First-principles data

Task: estimate the DFT (r2SCAN) result for a Pd3PtAl4(100) slab [I4/mmm, tetragonal].
Answer: work function 4.84 eV

Task: estimate the DFT (r2SCAN) result for Ca3Rh5In [P-3m1, trigonal].
Answer: bulk modulus 120 GPa

Q: What does r2SCAN's bands fitted to HSE06's (with spin-orbit coupling) give for tetradymite-type Bi2Te2Se [R-3m] (temperature: 600, bands: hse06, carriers: holes, doping: 19)?
A: The band gap of the bands used, in HSE06 with spin-orbit coupling is 0.27 eV.

Q: What does DFT (r2SCAN) give for Ta2VIr3Ge3 [Imm2, orthorhombic]?
A: The density is 12.86 g/cm³, the energy above competing phases is 8 meV/atom and the cohesive energy is 6.60 eV/atom.

Q: What does r2SCAN, harmonic give for CaRhIr [Cmcm, orthorhombic]?
A: The lowest optical phonon at Γ (negative if imaginary) by r2SCAN is 65 cm⁻¹, the highest phonon at Γ without the LO shift by r2SCAN is 248 cm⁻¹, the lowest phonon among the waves that double the cell (negative if imaginary) by r2SCAN is 40 cm⁻¹, the most imaginary phonon (negative, or 0 if there is none) by r2SCAN is 0 cm⁻¹, the top of the phonon spectrum by r2SCAN is 253 cm⁻¹ and the mean phonon frequency by r2SCAN is 154 cm⁻¹.

Task: estimate the DFT (r2SCAN) result for Pb3GeS4 [Pm, monoclinic].
Answer: density 6.66 g/cm³, energy above competing phases 54 meV/atom and cohesive energy 3.54 eV/atom

Q: What does r2SCAN, with independent particles give for Mg4ReRu3B16 [Pm, monoclinic]?
A: The film's extinction coefficient k at 248 nm is 2.10 and the film's refractive index n at 248 nm is 2.59.

Q: What does a photodiode's simulation (drift-diffusion, with HSE06's gap and carriers and r2SCAN's spectrum) give for In2Al3BiSb4 [R3m, rhombohedral] (wavelength: 940, thickness: 800, diameter: 10, bias: 2.8, gap: HSE06, bands: hse06)?
A: The photodiode bandwidth is 86.60 GHz, the quantum efficiency at 940 nm is 82 %, the bandwidth-efficiency product is 71.09 GHz and the saturation current density is 30741.6 A/cm².

Task: estimate the DFT (PBEsol) result for BaPt2Au [R-3m, rhombohedral].
Answer: magnetic moment 0.00 μB per atom

Task: estimate the r2SCAN+U result for Ni2Ge3O8 [C2/m, monoclinic].
Answer: calculated least direct gap 3.07 eV and calculated band gap with spin-orbit coupling 3.07 eV

Task: estimate the Boltzmann equation in PET-MAD, on a structure that the potential relaxed and DFT didn't result for In2TeO6 [P312] (temperature: 300).
Answer: mean lattice thermal conductivity at 300 K by the Boltzmann equation in a learned potential 9.70 W/(m K), lattice thermal conductivity in its best direction at 300 K by the Boltzmann equation in a learned potential 10.11 W/(m K), lattice thermal conductivity in its worst direction at 300 K by the Boltzmann equation in a learned potential 8.86 W/(m K), ratio of the best direction's lattice thermal conductivity to the worst's at 300 K by the Boltzmann equation in a learned potential 1.14, mean lattice thermal conductivity with one isotope of each element at 300 K by the Boltzmann equation in a learned potential 9.76 W/(m K) and mean width of the phonons, as a share of their frequency, at 300 K by the Boltzmann equation in a learned potential 1.21 %

Q: What does Boltzmann equation in r2SCAN+U+rVV10 give for Mg2TiCl6 [P-31m] (temperature: 300, grain: 20) (remark: without scattering by spins)?
A: The mean lattice thermal conductivity at 300 K by the Boltzmann equation in r2SCAN+U is 6.06 W/(m K), the lattice thermal conductivity in its worst direction at 300 K by the Boltzmann equation in r2SCAN+U is 1.37 W/(m K), the ratio of the best direction's lattice thermal conductivity to the worst's at 300 K by the Boltzmann equation in r2SCAN+U is 6.15 and the mean lattice thermal conductivity in r2SCAN+U with dispersion forces at 300 K in grains of 20 nm is 2.9 W/(m K).

Task: estimate the DFT (r2SCAN) result for Ta7Ru5 [P-3m1] (remark: the magnetic order is undecided).
Answer: largest atomic moment 0.37 μB, magnetisation 0.05 T, size of the spin polarisation at Fermi level 40 % and lead of parallel spins over the best other order 2 meV per magnetic atom

Q: What does DFT (r2SCAN) give for antiperovskite Sc3InN [Pm-3m, cubic]?
A: The shear modulus is 89 GPa and the Young's modulus is 212 GPa.

Task: estimate the DFT (r2SCAN) result for MgIn [I41/a, tetragonal] (nonmagnetic calculation).
Answer: volume 24.0 Å³ per atom
Experiment gives MgIn (P4/mmm) a volume of 23.03 Å³/atom (diffraction).

Q: What does r2SCAN+U give for NiAu3O6 [R-3m, rhombohedral]?
A: The shear modulus is 22 GPa and the Young's modulus is 58 GPa.

Q: What does DFT (r2SCAN) give for Ta7CrFe8Sb8 [F-43m]?
A: The formation energy is -0.13 eV per atom.

Q: What does DFT (r2SCAN) give for LiCrTe2 [I41/amd, tetragonal]?
A: The density is 5.51 g/cm³, the energy above competing phases is 131 meV/atom, the cohesive energy is 3.02 eV/atom and the states at Fermi level is 0.37 per eV per atom.

Task: estimate the Boltzmann equation in PET-MAD, on a structure that the potential relaxed and DFT didn't result for Li2NiO2 [Immm, orthorhombic] (temperature: 300).
Answer: share of the lattice thermal conductivity that is tunnelling between modes at 300 K by the Boltzmann equation in a learned potential 0.86 %, share of the heat-carrying phonons' scattering that is by four-phonon collisions at 300 K by the Boltzmann equation in a learned potential 8.2 %, free path beyond which half of the heat is carried at 300 K by the Boltzmann equation in a learned potential 38.1 nm, lattice thermal conductivity along a at 300 K by the Boltzmann equation in a learned potential 14.44 W/(m K), lattice thermal conductivity along b at 300 K by the Boltzmann equation in a learned potential 50.65 W/(m K) and lattice thermal conductivity along c at 300 K by the Boltzmann equation in a learned potential 18.93 W/(m K)

Task: estimate the DFT (r2SCAN) result for the (110) surface of Hf8C3N2 [C2/m].
Answer: work function 3.39 eV

Q: What does DFT (r2SCAN) give for an OsIr2ZnGa2Ge2(001) slab [P-4n2, tetragonal]?
A: The work function is 4.54 eV.

Task: estimate the r2SCAN+rVV10 result for KAl2GeAs [P3m1, trigonal].
Answer: formation energy -0.43 eV per atom

Q: What does r2SCAN+rVV10 give for HgSbP [P3m1, trigonal]?
A: The density is 8.17 g/cm³, the energy above competing phases is 122 meV/atom, the cohesive energy is 2.24 eV/atom and the states at Fermi level is 0.26 per eV per atom.

Task: estimate the DFT (r2SCAN) result for AcVO4 [Pnma, orthorhombic].
Answer: magnetic moment 0.00 μB per atom

Q: What does DFT (r2SCAN) give for the (110) surface of ScZrN2 [P4/nmm]?
A: The surface energy is 1.53 J/m².

Task: estimate the DFT (r2SCAN) result for Ti2Nb3MoC6 [C2/m, monoclinic].
Answer: volume 10.7 Å³ per atom

Task: estimate the r2SCAN+U result for Cu2Zn3O5 [I-4m2].
Answer: largest atomic moment 0.66 μB, magnetisation 0.00 T and lead of parallel spins over the best other order -11 meV per magnetic atom

Task: estimate the DFT (r2SCAN) result for AgGeSbSe3 [Cc, monoclinic].
Answer: shear modulus 14 GPa and Young's modulus 37 GPa

Task: estimate the hybrid DFT (HSE06) result for Zn3SiAs2Se2 [P-4m2].
Answer: calculated least direct gap 1.33 eV and calculated band gap with spin-orbit coupling 1.22 eV

Task: estimate the PBE0 result for CsReO4 [Pnma].
Answer: formation energy -1.89 eV per atom
When CsReO4 (Pnma) is measured, the formation enthalpy is -1076 kJ/mol (298 K).

Q: What does DFT (r2SCAN) give for a MnScGaS4(201) slab [Pnma, orthorhombic]?
A: The surface energy is 0.65 J/m².

Q: What does DFT (r2SCAN) give for La2Ti2SiO9 [C2/m, monoclinic]?
A: The electronic permittivity by r2SCAN is 4.54.